Crystal & Symmetry & Functional & Volume [Å³ per atom] & experiment \\
\hline
Pb$_{2}$SnS$_{3}$ & I4/mmm, No. 139 & r2SCAN meta-GGA & 26 & - \\
TaPt$_{2}$Ga & Fm-3m, No. 225 & DFT (PBEsol) & 16 & - \\
A15 Nb$_{3}$Ga & - & r²SCAN+SOC & 17 & volume = 17.21 Å³/atom (diffraction) \\
chalcopyrite silver indium telluride & - & DFT-LDA & 32 & volume = 33.02 Å³/atom (diffraction) \\